PBEsol gives Ta6O (space group C2/m) (-1% biaxial strain in the (001) plane) a longest distance from Ta to its first shell of neighbours of 2.236 Å and a strain normal to the (001) plane of 1.028 %.
SevenNet-l3i5 (machine-learned potential) gives AgCuN (space group No. 187) a lowest optical phonon at the zone centre (negative if imaginary) of -96.45 cm⁻¹.
PBE+D3(BJ) gives W3MoSe8 (space group Imm2) (+1.6% biaxial strain in the (010) plane, other dimensions held) an energy relative to the unstrained cell of 6.950 meV/atom and a mean in-plane stress, positive in tension of 3.509 GPa.
GFN1-xTB (tight binding) predicts that TiO₂ (space group No. 154) (+0.8% biaxial strain in the (0001) plane) (remark: without LO-TO splitting) has a highest zone-center phonon of 832 cm⁻¹. Experiment gives unstrained TiO2 (rutile, P42/mnm) a highest zone-centre phonon of 24.78 THz (B2g mode, Raman scattering).
PBE predicts that TaP (space group No. 187) (remark: without LO-TO splitting) has a highest zone-center phonon of 359 cm⁻¹. As measured, TaP (I41md) has a highest zone-centre phonon of 411 cm⁻¹ (single crystal, Raman at room temperature).
PET-OMat-S (machine-learned potential) predicts that La₂PN (space group No. 123) has a bulk modulus of 94 GPa.
r2SCAN predicts that Y₃ScIn₂N₆ (space group No. 47) has a lattice constant a of 3.381 Å, a lattice constant b of 4.758 Å, a lattice constant c of 10.12 Å, a density of 6.379 g/cm³ and a mean distance to the nearest neighbour of 2.364 Å.
TPSS predicts that BaNi2PAs (space group P4mm) (spins alternating (100) planes) (remark: doubtful) has a density of states within about 0.4 eV of the Fermi level of 0.703 states/eV per atom.
MS2 gives IrPt₂CuAl₂ (space group No. 115) (remark: doubtful) a density of states within about 0.2 eV of the Fermi level of 0.457 states/eV per atom.
GW (G₀W₀@PBE) gives ordered In₀.₅Ga₀.₅N (space group No. 115) a calculated band gap of 0.90 eV. Experiment gives In0.5Ga0.5N (alloy, wurtzite, P63mc) a band gap of 1.75 eV (film, 295 K, optical absorption).
PBE gives CSi3 (space group P3m1) (+1.2% biaxial strain in the (0001) plane) a volume of 15.2 Å³ per atom.
PBE predicts that CoAuNi₂Ge₄ (space group No. 6) has a calculated band gap of 0.00 eV.
PBE gives AgLi (space group No. 221) (on the lattice of AgMg) (remark: without LO-TO splitting) a highest zone-center phonon of 250 cm⁻¹.
PBE predicts that Zr₃C (space group No. 167) (on the lattice of Zr3O) has a density of states at the Fermi level of 0.871 states/eV per atom.
PBEsol predicts that Y4P2O3 (space group P-6m2) has a volume of 17.8 Å³ per atom.
r2SCAN predicts that ordered Si₀.₁₂₅Ge₀.₈₇₅ (space group No. 25) (+2.25% shear strain between [100] and [010]) (remark: without LO-TO splitting) has a highest zone-center phonon of 397 cm⁻¹.
GLLB-SC predicts that a 2D slab of InS (on the lattice of InSe) has an electron effective mass of 0.65 electron masses.
PBEsol gives CuIn₂ (space group No. 38) a lattice constant a of 4.214 Å, a lattice constant b of 3.061 Å, a lattice constant c of 19.96 Å, a density of 7.563 g/cm³, a mean distance to the nearest neighbour of 2.740 Å and a shortest distance from In to its first shell of neighbours of 2.611 Å.
PET-MAD-S 1.6 (machine-learned potential) predicts that AlPb2VO6 (space group Amm2) has a volume of 11.8 Å³ per atom.
PBE predicts that Pd₂Ni₂AuIn₅ (space group No. 6) (+1% biaxial strain in the (001) plane) has a calculated band gap of 0.00 eV.
SCAN predicts that MnCo (space group No. 221) (-3% biaxial strain in the (111) plane) has a magnetic moment of 2.06 μB per atom.
PBEsol gives TiH₂ (space group No. 136) a density of 3.576 g/cm³, a mean distance to the nearest neighbour of 1.791 Å, a lattice constant a of 3.838 Å, a lattice constant c of 3.145 Å and a shortest distance from Ti to another atom of 1.791 Å. When TiH2 (phase not stated) is measured, the density is 3.91 g/cm³ (293 K).
LDA gives CuPt-ordered In₀.₅Ga₀.₅Sb (+2% biaxial strain in the (0001) plane) a volume of 31.7 Å³ per atom.
LDA predicts that InTe (space group No. 160) (on the lattice of InSe) has a lowest optical phonon at the zone centre (negative if imaginary) of 37.04 cm⁻¹.